{"compound": "Fe2LaBa3O9", "space_group": "P-3m1, no. 164", "method": "PBEsol+SOC", "density of states within about 0.4 eV of the Fermi level [states/eV per atom]": 0.345, "largest spin moment on one atom [μB]": 2.151, "largest orbital moment on one atom, in size [μB]": 0.016}
{"compound": "Ni2PdCoFe2", "system": "(100)-oriented film, film thickness ~11 Å, plane indexed on the ordered lattice, Mn replacing the outermost Ni atoms", "method": "HSE12s", "work function [eV]": 3.83}
{"compound": "Ni3Fe2Hf", "space_group": "Imm2, no. 44", "method": "DFT-PBEsol", "net moment [μB per atom]": 0.87}
{"compound": "HfIrRhSn", "space_group": "I-4m2", "system": "neutral Ir vacancy, 32-atom cell", "method": "HISS", "remark": "doubtful: the average over energy may be far from the value at the Fermi level itself, and can even change the other way", "density of states within about 0.4 eV of the Fermi level [states/eV per atom]": 0.172}
{"compound": "Al2Ir(10-10) surface", "space_group": "P-62m, no. 189", "system": "d_slab = 6.1 Å", "method": "DFT-r2SCAN", "work function [eV]": 4.67}
{"compound": "ordered Sn0.5Ge0.5", "space_group": "R3m, no. 160", "system": "neutral Ge vacancy (site 1 of 7), 42-atom supercell", "method": "DFT-r2SCAN", "mean outward shift of the defect site's first shell of neighbours [Å]": -0.429, "largest shift of a host atom [Å]": 1.484}
{"compound": "MgFeRhPt", "space_group": "F-43m", "system": "(110) surface, 8.6 Å film", "method": "DFT-PBEsol", "density of states within about 0.2 eV of the Fermi level [states/eV per atom]": 0.572, "spin polarisation near the Fermi level [%]": -50.16, "largest spin moment on one atom [μB]": 3.203}
{"compound": "AlGa6YN8", "space_group": "P-42m, no. 111", "system": "neutral Al interstitial, 32-atom host supercell, chemical potentials taken from the elemental phases", "method": "vdW-DF-cx", "remark": "doubtful: it includes the strain energy of another functional's geometry", "defect formation energy [eV]": 4.32}
{"compound": "BiZnPd6", "space_group": "P4/mmm, no. 123", "system": "neutral Zn vacancy, 32-atom supercell", "method": "DFT-r2SCAN", "density of states within about 0.4 eV of the Fermi level [states/eV per atom]": 0.701}
{"compound": "ScZr2N3", "system": "(10-10) film, about 11 Å thick ({211} on the underlying cubic axes), with O for the outermost N", "method": "BEEF-vdW", "density of states within about 0.2 eV of the Fermi level [states/eV per atom]": 0.376}
{"compound": "IrHf2Si2(100) surface", "space_group": "Immm, no. 71", "system": "d_slab = 5.6 Å", "method": "DFT-r2SCAN", "work function [eV]": 4.38}
{"compound": "Cd3Hg2Se2Te3", "space_group": "Cm", "system": "(010) surface, 9.0 Å film", "method": "SCAN+rVV10", "theoretical smallest direct gap [eV]": 1.141}
{"compound": "zinc tungstate(010) surface", "space_group": "P21/c, no. 14", "system": "d_slab = 4.7 Å", "method": "DFT-r2SCAN", "ionization potential [eV]": 7.51}
{"compound": "V3Te", "space_group": "Pm-3n", "system": "Se substituting for Te, 1 in 8", "method": "DFT-HSE06", "density of states within about 0.4 eV of the Fermi level [states/eV per atom]": 0.460}
{"compound": "Bi3SbO7", "space_group": "P-1, no. 2", "system": "substitutional Cd on the Bi site (6-fold site), 1 in every 12 substituted", "observed": "undoped Bi3SbO7 (P-1): band gap = 2.71 eV (powder, UV-vis diffuse reflectance)", "method": "HSE12s", "theoretical widest gap near the Fermi level [eV]": 2.571, "theoretical gap between filled and empty levels [eV]": 1.054, "net spin moment of the cell [μB]": 1, "largest spin moment on one atom [μB]": 0.203}
{"compound": "1T-niobium disulfide", "space_group": "P-3m1, no. 164", "system": "substitutional Ge on the S site, 1 in every 18 substituted", "method": "TM", "density of states within about 0.4 eV of the Fermi level [states/eV per atom]": 0.521}
{"compound": "Al3PdCo2(110) surface", "space_group": "P4/mmm, no. 123", "system": "d_slab = 5.9 Å", "method": "DFT-HSE06", "theoretical band gap [eV]": 0.00}
{"compound": "ZnCa5O6", "space_group": "C2/m, no. 12", "system": "substitutional In on the Ca site (site 3 of 3), 1 in every 20 substituted", "method": "DFT-r2SCAN", "lattice constant a [Å]": 5.781, "lattice constant b [Å]": 10.03, "lattice constant c [Å]": 5.761, "mean distance from the doped site to its 6 nearest neighbours [Å]": 2.375, "change in volume per atom [%]": 0.505}
{"compound": "cadmium metastannate", "space_group": "P21/m, no. 11", "observed": "CdSnO3 (Pnma): optical gap = 3.0 eV (at an unstated temperature)", "method": "HSEsol", "theoretical smallest direct gap [eV]": 2.405}
{"compound": "PdSbF6(001) surface", "space_group": "Fm-3m, no. 225", "system": "d_slab = 12.5 Å", "method": "DFT-r2SCAN", "surface energy [J/m²]": 0.11}
{"compound": "ZnSnMg2O4", "space_group": "Pm, no. 6", "system": "substitutional Ga on the Sn site, 1 in every 4 substituted", "method": "DFT-PBEsol", "substitution energy [eV]": -0.11}
{"compound": "Sn4TiS5Se5", "space_group": "Cm, no. 8", "method": "rVV10", "energy of formation [eV per atom]": -0.54}
{"compound": "ZnCo3Sc4", "space_group": "P4/mmm, no. 123", "method": "DFT-r2SCAN", "density of states within about 0.4 eV of the Fermi level [states/eV per atom]": 0.507, "spin polarisation near the Fermi level [%]": 16.29, "largest spin moment on one atom [μB]": 1.190}
{"compound": "Al6AsSb5", "space_group": "Cm", "system": "neutral Sb vacancy (site 3 of 5), 48-atom cell", "method": "DFT-PBEsol", "remark": "doubtful: it relaxed to a cell whose proportions differ from the given one's by over 8%", "theoretical widest gap near the Fermi level [eV]": 0.220, "theoretical gap between filled and empty levels [eV]": 0.000}
{"compound": "VTa3Hf2C6(100) surface", "space_group": "C2/m, no. 12", "system": "d_slab = 4.7 Å", "method": "DFT-r2SCAN", "surface energy [J/m²]": 3.75}
{"compound": "NbVO4(100) surface", "space_group": "Cmm2, no. 35", "system": "d_slab = 6.6 Å", "method": "DFT-HSE06", "remark": "doubtful", "electron affinity [eV]": 4.61}
{"compound": "GaAuNi2(001) surface", "space_group": "Pmma, no. 51", "system": "d_slab = 12.3 Å", "method": "HSEsol", "remark": "doubtful: it includes the strain energy of another functional's geometry", "surface energy [J/m²]": 1.73}
{"compound": "SnAuSb2(110) surface", "space_group": "I-42d, no. 122", "system": "d_slab = 9.0 Å", "method": "r2SCAN+D3(BJ)", "remark": "doubtful: it includes the strain energy of another functional's geometry", "surface energy [J/m²]": 0.54}
{"compound": "δ1-molybdenum mononitride", "system": "substitutional Sb on the Mo site, doped with 25% antimony", "method": "mTASK", "density of states within about 0.4 eV of the Fermi level [states/eV per atom]": 0.377}
{"compound": "Au2Ir2RhRu3Mg8", "space_group": "Pm, no. 6", "method": "DFT-r2SCAN", "density [g/cm³]": 9.390, "mean distance to the nearest neighbour [Å]": 2.663, "lattice constant a [Å]": 7.659, "lattice constant b [Å]": 4.415, "lattice constant c [Å]": 7.661, "β of the conventional cell [°]": 109.7}
{"compound": "Fe2CoPtNi2", "space_group": "P4mm", "system": "(110) surface, 5.5 Å film", "method": "DFT-r2SCAN", "work function [eV]": 4.80}
{"compound": "Cu4La2As2P", "space_group": "C2221, no. 20", "method": "r2SCAN+SOC", "density of states within about 0.4 eV of the Fermi level [states/eV per atom]": 0.431}